DFT results

## TaAs2 [C2/m], ε_biax = -1% in the (001) plane
r²SCAN results
energy relative to the unstrained cell: 3.669 meV/atom
mean in-plane stress, positive in tension: -3.252 GPa

## Ti4CuNi [P4/mmm]
EAM (force field) results
remark: doubtful: it relaxed to a cell whose proportions differ from the given one's by over 8%; without LO-TO splitting
highest zone-center phonon: 275 cm⁻¹

## Mg2Mn4Se4TeS [Cm]
PBEsol results
density: 4.045 g/cm³
mean distance to the nearest neighbour: 2.491 Å
lattice constant a: 7.201 Å
lattice constant b: 12.45 Å
lattice constant c: 7.198 Å
β of the conventional cell: 108.9 °

## MgAg2F12 [P-4m2]
SevenNet-l3i5+D3(BJ) (machine-learned potential) results
remark: doubtful: it relaxed to a cell whose proportions differ from the given one's by over 8%
elastic constant C44: 1.32 GPa
Poisson's ratio (Hill average): 0.364

## PrSeCl [P4/nmm]
SevenNet-0 (machine-learned potential) results
remark: without LO-TO splitting
highest zone-center phonon: 238 cm⁻¹

## HgAl2Po4 [I-4], ε_biax = +2% in the (001) plane
r²SCAN results
calculated smallest direct gap: 0.581 eV

## SrPdAl [P-62m]
PET-OMat-S (machine-learned potential) results
remark: without LO-TO splitting
highest zone-center phonon: 259 cm⁻¹

## SrSbS4 [P-1]
WC results
volume: 24.9 Å³ per atom

## HfMnAg [I4mm]
MS-PBEl results
calculated band gap: 0.00 eV

## alpha-Sn2P2O7
PBEsol results
volume: 15.1 Å³ per atom
experiment: Sn2P2O7 (P-1): volume 15.19 Å³/atom (293 K, diffraction)

## CdBiAsO5 [P-1]
HSE06 results
formation energy: -1.34 eV per atom

## Ti5WMn4 [P4/mmm], at 8 GPa
HSE06 results
calculated band gap: 0.00 eV

## BaNiGe3 [I4mm]
SevenNet-l3i5 (machine-learned potential) results
volume: 20.9 Å³ per atom

## Co7Sn [Fm-3m]
PBEsol results
formation energy: 0.14 eV per atom

## CoPt6Pd5 [Cmmm]
r²SCAN results
density of states within about 0.4 eV of the Fermi level: 1.113 states/eV per atom
spin polarisation near the Fermi level: -19.60 %
largest spin moment on one atom: 2.302 μB

## VFe2Al [P4/mmm]
r²SCAN results
density of states within about 0.2 eV of the Fermi level: 0.359 states/eV per atom
mean Fermi velocity: 2.078 10⁵ m/s